Formula & Symmetry & Case & Functional & Remark & Atomic volume [Å^3/atom] & experimental value \\
\hline
In$_{2}$SeS & P$\bar{6}$m2 & P$\bar{6}$m2 site ordering, fraction of unlike pairs = 0% & MACE-MPA-0+D3(BJ) (machine-learned potential) & - & 28.8 & - \\
indium gallium aluminum nitride (In$_{2}$GaAlN$_{4}$) & P3m1 & P3m1 order with 20% unlike pairs & PET-OMAD-S (machine-learned potential) & - & 13.2 & - \\
AlGa$_{3}$P$_{3}$As & Cm & (010) plane strained biaxially by -1.5% & PBE & - & 21.4 & - \\
Al3B5N8 & Pm & at 1 GPa & PBE+D3(BJ) & - & 9.5 & - \\
VHf$_{2}$ & P$\bar{3}$m1 & - & SevenNet-0 (machine-learned potential) & doubtful: it relaxed to a cell whose proportions differ from the given one's by over 8% & 19.5 & - \\
Al$_{4}$S$_{2}$SeTe & Pm & - & PET-OMat-S (machine-learned potential) & - & 27.0 & - \\
TiZrSi$_{2}$O$_{8}$ & P3 & - & MACE-MPA-0 (machine-learned potential) & - & 19.9 & - \\
CuLiO & Cmme & - & PBEsol & - & 12.2 & CuLiO (I4/mmm): volume = 11.50 Å³/atom (diffraction) \\
MoW$_{3}$S$_{8}$ & Imm2 & uniaxial [100] strain of +2% & MACE-MPA-0+D3(BJ) (machine-learned potential) & - & 18.2 & - \\
NiCo$_{3}$Si$_{8}$ & Cmmm & (001) plane strained biaxially by +0.8% & PET-MAD-S 1.6 (machine-learned potential) & - & 12.7 & - \\
Na$_{5}$AsF$_{2}$ & P4/mmm & P = 12 GPa & LDA & - & 14.7 & - \\
IrFeCeP$_{2}$ & I$\bar{4}$m2 & - & PBE & - & 16.0 & - \\
GaIn$_{3}$Te$_{4}$ & I$\bar{4}$2m & - & MACE-MPA-0 (machine-learned potential) & - & 32.7 & - \\
Hf$_{3}$SiO$_{8}$ & Pmmm & - & PBEsol & - & 9.9 & - \\
GaInSc$_{2}$O$_{6}$ & P$\bar{3}$m1 & (0001) plane strained biaxially by +1% & LDA & - & 11.9 & - \\
MgZr3 & Pm-3m & - & PBEsol & - & 21.5 & - \\